Calculated properties

α-PbO$_{2}$ [Pbcn, no. 60] by r2SCAN+rVV10 → ΔE$_{f}$ -1.0 eV atom⁻¹; vs experiment: formation enthalpy = -265.8 kJ/mol (α, 298 K)
HgAsF$_{6}$ [R-3, no. 148] by r2SCAN+rVV10 → ΔE$_{f}$ -2.0 eV atom⁻¹
TlFeO2 [R3m] by r2SCAN+U → ΔE$_{f}$ -1.2 eV atom⁻¹
CoMn$_{3}$N$_{4}$ [C2/m, no. 12] by DFT-r2SCAN → ΔE$_{f}$ -0.4 eV atom⁻¹
In2ICl [I-4m2] by r2SCAN+rVV10 → ΔE$_{f}$ -0.7 eV atom⁻¹
BaWC$_{2}$ [Pnma, no. 62] by DFT-r2SCAN → ΔE$_{f}$ 0.0 eV atom⁻¹
TlCu3In7Te12I [R3] by r2SCAN+rVV10 → ΔE$_{f}$ -0.4 eV atom⁻¹
YScO$_{2}$(O$_{2}$) [Cm, no. 8] by DFT-r2SCAN → ΔE$_{f}$ -3.2 eV atom⁻¹
RbCrVO3F3 [Cc] by r2SCAN+U → ΔE$_{f}$ -2.7 eV atom⁻¹
NaAuSb$_{2}$ [Pna2$_{1}$, no. 33] by DFT-HSE06 → ΔE$_{f}$ -0.3 eV atom⁻¹
post-aragonite BaCO$_{3}$ by DFT-HSE06 → ΔE$_{f}$ -2.3 eV atom⁻¹; vs experiment: BaCO3 (witherite, Pnma): formation enthalpy = -1210.9 kJ/mol, or -2.51 eV/atom (298 K)
LiAlSi$_{5}$ [Cmc2$_{1}$, no. 36] by DFT-r2SCAN → ΔE$_{f}$ 0.0 eV atom⁻¹
Ba$_{3}$Gd$_{2}$W$_{2}$O$_{12}$ [Pn-3m, no. 224] by DFT-HSE06 → ΔE$_{f}$ -2.9 eV atom⁻¹
Ca$_{4}$CrV$_{3}$O$_{12}$ [I4$_{1}$/a, no. 88] by r2SCAN+U → ΔE$_{f}$ -2.9 eV atom⁻¹
Ba3Sr3Ag4Te14 [P-3] by r2SCAN+rVV10 → ΔE$_{f}$ -1.1 eV atom⁻¹
Si$_{3}$H$_{4}$ [P2$_{1}$/m, no. 11] by DFT-r2SCAN → ΔE$_{f}$ 0.0 eV atom⁻¹
FeRu$_{5}$B$_{12}$ [Pmm2, no. 25] by DFT-r2SCAN → ΔE$_{f}$ -0.3 eV atom⁻¹
Zn$_{2}$GeCl$_{6}$ [Pna2$_{1}$, no. 33] by DFT-HSE06 → ΔE$_{f}$ -1.1 eV atom⁻¹
SnMo$_{5}$O$_{8}$ [P2$_{1}$/c, no. 14] by DFT-r2SCAN → ΔE$_{f}$ -1.8 eV atom⁻¹
In$_{2}$MoS$_{2}$ [P6$_{3}$/mmc, no. 194] by vdW-DF-cx → ΔE$_{f}$ -0.5 eV atom⁻¹
Ga$_{5}$Bi$_{2}$ [R-3m, no. 166] by r2SCAN+D4 → ΔE$_{f}$ 0.2 eV atom⁻¹
Cs3AsTe3 [P21/m] by r2SCAN+rVV10 → ΔE$_{f}$ -1.0 eV atom⁻¹
La$_{4}$O$_{4}$Se$_{3}$ [Amm2, no. 38] by r2SCAN+rVV10 → ΔE$_{f}$ -3.2 eV atom⁻¹
Ca$_{3}$SnS$_{4}$ [Pm-3m, no. 221] by DFT-r2SCAN → ΔE$_{f}$ -1.9 eV atom⁻¹
Y4Se3S [Cmmm] by r2SCAN+rVV10 → ΔE$_{f}$ -2.1 eV atom⁻¹
AlAsTe$_{3}$ [C2/m, no. 12] by HSEsol → ΔE$_{f}$ -0.3 eV atom⁻¹
PHF$_{4}$ [Pnma, no. 62] by r2SCAN+rVV10 → ΔE$_{f}$ -2.3 eV atom⁻¹
YZrSi$_{2}$O$_{3}$N$_{3}$ [Cc, no. 9] by DFT-r2SCAN → ΔE$_{f}$ -2.5 eV atom⁻¹
CsHg$_{2}$NbMo$_{2}$Te$_{2}$Se$_{4}$ [Cm, no. 8] by r2SCAN+rVV10 → ΔE$_{f}$ -0.7 eV atom⁻¹
γ′-V$_{2}$O$_{5}$ [Pnma, no. 62] by r2SCAN+rVV10 → ΔE$_{f}$ -2.5 eV atom⁻¹; vs experiment: V2O5 (Pmmn): formation enthalpy = -1551 kJ/mol, or -2.296 eV/atom (powder, 298 K, standard enthalpy quoted from the CRC Handbook)
KGaAl$_{6}$ [R-3m, no. 166] by DFT-r2SCAN → ΔE$_{f}$ 0.0 eV atom⁻¹
BaSrV$_{2}$O$_{6}$ [P6$_{3}$/mmc, no. 194] by DFT-r2SCAN → ΔE$_{f}$ -3.0 eV atom⁻¹